PW91 predicts that CoSbS (space group P2$_1$3) (-2.4% biaxial strain in the (001) plane) has an energy relative to the unstrained structure of 18.69 meV per atom and an average in-plane stress (tensile positive) of -7.734 GPa. HSE06 gives α-cristobalite SiO$_2$ (space group P4$_1$2$_1$2) (+3% biaxial strain in the (110) plane) a calculated minimum direct energy gap of 7.482 eV. In experiments on unstrained SiO2 (P42/mnm), the optical gap is 8.75 eV (single crystal, 290 K, optical absorption threshold). rev-vdW-DF2 gives Cd$_2$Si$_2$P$_3$I$_3$ (space group Cm) a volume per atom of 25 Å³/atom. PBEsol gives NaNbO$_3$ (space group R3m) a crystal density of 4.404 g/cc, a mean nearest-neighbor separation of 2.020 Å, a unit-cell parameter a of 5.576 Å, a unit-cell parameter c of 6.883 Å and a shortest interatomic distance involving Nb of 1.889 Å. Experimentally, NaNbO3 (Pbcm) has a density of 4.57 g/cm³ (theoretical (X-ray) density). LDA predicts that InTe (space group P6$_3$/mmc) (on the lattice of InSe) (remark: without LO-TO splitting) has a top zone-centre optical mode of 247 1/cm. PW91 predicts that W$_2$ZrN$_3$ (space group P3m1) has a DOS near E$_F$ (about ±0.4 eV) of 0.505 states/eV per atom. PBEsol gives Zr$_3$CN (space group R$\bar{3}$) (-3% biaxial strain in the (0001) plane) a unit-cell parameter a of 5.482 Å, a unit-cell parameter c of 16.14 Å, a crystal density of 7.106 g/cc, a mean nearest-neighbor separation of 2.243 Å, a shortest C nearest-neighbour distance of 2.249 Å and a largest C–ligand distance in the first coordination shell of 2.285 Å. PBE predicts that ordered W$_{0.5}$Mo$_{0.5}$O$_3$ (space group P2$_1$/m) (-1% uniaxial strain along [001]) has an electron band mass of 0.51 m_0. PBEsol gives Cu3Ti-type Cu$_3$Sn (+1.2% biaxial strain in the (001) plane) a DOS near E$_F$ (about ±0.2 eV) of 0.263 states/eV per atom and an average in-plane stress (tensile positive) of 1.792 GPa. HSE06@PBE predicts that Mo4S5Se3 (space group P3m1) has a calculated band gap of 0.7 eV. GFN1-xTB (tight binding) predicts that 2H-WSe2 (space group P63/mmc) (+1% biaxial strain in the (0001) plane) has a volume per atom of 19 Å³/atom. As measured, unstrained WSe2 (P63/mmc) has a volume of 20.26 Å³/atom (diffraction). PET-OMAD-S (machine-learned potential) gives HfSi (space group Cmmm) a lowest optical-branch frequency at the BZ center (negative for an imaginary mode) of 103.7 1/cm. LDA gives ZnSnN$_2$ (space group R3m) (remark: without LO-TO splitting) a top zone-centre optical mode of 637 1/cm. PBEsol predicts that cristobalite-type BPO$_4$ (+0.75% biaxial strain in the (001) plane) has an energy relative to the unstrained structure of 0.224 meV per atom and an average in-plane stress (tensile positive) of 0.620 GPa. LDA gives SnTe (space group R-3m) (on the lattice of GeTe) a mean nearest-neighbor separation of 2.948 Å and a mean distance d$_{avg}$ of the 6 nearest atoms from the Sn site of 2.948 Å. HSE03 gives WSSe (space group P-6m2) a calculated band gap of 1.1 eV. Experimentally, WSSe (P3m1) has an optical gap of 1.84 eV (film, 1 layer, photoluminescence band centre).